First-principles data

With GGA-PBE, we obtain for a two-dimensional structure of ordered SiAs0.5P0.5 (remark: doubtful) an electron affinity of 3.9 eV. With GGA-PBEsol, we obtain for orthorhombic InAlAsSb (space group Pmm2) a density of 4.948 g/cm³, a mean distance to the nearest neighbour of 2.581 Å, a mean distance from In to its 4 nearest neighbours of 2.712 Å and a mean distance from Al to its 4 nearest neighbours of 2.579 Å. Calculations on the (100) face of tetragonal ordered AlAs0.8Sb0.2 (space group I-4m2) (film thickness 8.2 Å) with GGA-PBEsol yield an ionization potential of 5.0 eV. With PET-MAD-S 1.6 (machine-learned potential), we obtain for the (100) surface of Pt4Pd (space group C2/m) (12.0 Å film) a surface energy of 1.9 J/m2. With HSE, we obtain for orthorhombic Bi2O2S (space group Fmmm) a computed widest gap near the Fermi level of 1.516 eV and a computed gap between filled and empty levels of 1.516 eV. With DFT-LDA, we obtain for an arsenic-for-tellurium substitution (next to 3 Bi and 3 Sb) in a sheet of GeBiSbTe4 (25% As substitution) (remark: doubtful) a work function of 5.4 eV. With DFT-LDA, we obtain for the (101) face of tetragonal W2B (space group I4/mcm) (film thickness 9.0 Å) a density of states within about 0.2 eV of the Fermi level of 0.578 states/eV per atom. With PW91, we obtain for the (100) face of orthorhombic ordered Hf0.5Zr0.5Si (space group Pmn2_1) (film thickness 5.6 Å) (remark: doubtful: it includes the strain energy of another functional's geometry) a surface energy of 1.8 J/m2. With r²SCAN, we obtain for orthorhombic TiHfPbSrO6 (space group Pmmm) an electron effective mass of 0.78 m_e. Calculations on rhombohedral ordered MnSe0.5Te0.5 (space group R3m) with GGA-PBEsol (remark: not the ground state) yield a volume of 27 Å³/atom. With GGA-PBEsol, we obtain for the (11-20) face of trigonal GeSiCSn (space group P3m1) (film thickness 3.7 Å) an ionization potential of 4.8 eV. With PBE+D3(BJ), we obtain for a two-dimensional structure of monoclinic SbVSe4 (space group P2/m) (2-layer slab) a cleavage energy of 0.5 J/m2. With GGA-PBE, we obtain for a neutral native carbon interstitial in hexagonal TaC (space group P6_3mc) (tantalum-rich, 36 atoms/cell) (remark: doubtful: it includes the strain energy of another functional's geometry) a formation energy of 2.0 eV. With MEAM (force field), we obtain for the (001) face of orthorhombic Al2Ni (space group Immm) (film thickness 4.0 Å) a surface energy of 1.1 J/m2. With r²SCAN+D3(BJ), we obtain for a chlorine-for-sulfur substitution (site 3 of 4) in hexagonal Mo3TaS8 (space group P-6m2) (1/24 substitution) a lattice constant a of 3.215 Å, a lattice constant c of 24.41 Å, a mean distance from the doped site to its 3 nearest neighbours of 2.500 Å and a change in volume per atom of -0.225 %. With RPBE+U, we obtain for TiIn3O6 (space group R3) (remark: doubtful: it includes the strain energy of another functional's geometry) an energy of mixing from Ti2O3 and In2O3 in the R-3c structure of 18.50 meV/atom. Calculations on orthorhombic V3TiO8 (space group Cmmm) with revPBE yield a density of states within about 0.4 eV of the Fermi level of 0.444 states/eV per atom, a spin polarisation near the Fermi level of 92.66 % and a largest spin moment on one atom of 0.996 μB. With SevenNet-l3i5 (machine-learned potential), we obtain for the (100) face of orthorhombic Cu2GeSe3 (space group Imm2) (film thickness 4.0 Å) a surface energy of 0.2 J/m2. With PBE+D3(BJ), we obtain for the (10-10) surface of CuAl3 (space group P-3m1) (9.6 Å film) a computed band gap of 0.0 eV. With GGA-PBEsol, we obtain for monoclinic RbGeCl3 (space group P2_1/m) a formation energy of -1.4 eV/atom. Calculations on ZnNiTe2 (space group P-3m1) with PET-OMat-S (machine-learned potential) yield a volume of 21 Å³/atom. Calculations on monoclinic ordered ZrSe1.5S0.5 (space group Cm) with DFT-LDA yield a volume of 23 Å³/atom. Calculations on a sheet of BiSbSTe2 (space group R3m) (2 layers) with PBE+D3(BJ) yield a mean distance to the nearest neighbour of 2.963 Å, a height between the outermost atoms of 16.70 Å and a mean spacing of the layers of 9.753 Å. Calculations on H4MnO2Cl2 (space group C2/m) with r²SCAN (remark: not the ground state) yield a lattice constant a of 7.341 Å, a lattice constant b of 8.654 Å and a lattice constant c of 3.686 Å. As measured, it has a = 7.406, b = 8.803, c = 3.688 Å (298 K, X-ray powder diffraction, on the paper's own axes). Calculations on a lead-for-bismuth substitution in hexagonal Mn2SbBi (space group P-6m2) (25% Pb substitution) with GGA-PBE yield a density of states within about 0.4 eV of the Fermi level of 0.563 states/eV per atom, a spin polarisation near the Fermi level of -6.71 %, a net spin moment of the cell of 26.83 μB and a largest spin moment on one atom of 3.446 μB. With DFT-LDA, we obtain for trigonal WTaC (space group P3m1) a computed band gap of 0.0 eV. With PET-MAD-S 1.6 (machine-learned potential), we obtain for TaN (space group P-62m) a formation energy of -1.3 eV/atom. Experiment gives TaN (phase not stated) a formation enthalpy of -242.62 kJ/mol (298 K). With GGA-PBE, we obtain for monoclinic ZnMgGeO4 (space group C2/m) a volume of 12 Å³/atom. Calculations on tetragonal Ti4CS (space group I-4m2) with PET-OMat-S (machine-learned potential) yield a bulk modulus of 123 GPa. With GGA-PBEsol, we obtain for Na4ClF3 (space group Pm-3m) (remark: doubtful: the cell and its end members may not have kept one structure) an energy of mixing from NaF and NaCl in the Fm-3m structure of 119.4 meV/atom. Calculations on the (110) surface of InN (space group F-43m) (3.6 Å film) with DFT-LDA yield an electron affinity of 4.7 eV. In the lab, InN (P63mc) shows an electron affinity of 5.8 eV (approximate value). With rev-vdW-DF2, we obtain for neutral hydrogen in an interstitial position in monoclinic ordered Na0.5Li0.5C (space group C2) (24 atoms per supercell) a net spin moment of the cell of 1 μB and a largest spin moment on one atom of 0.298 μB.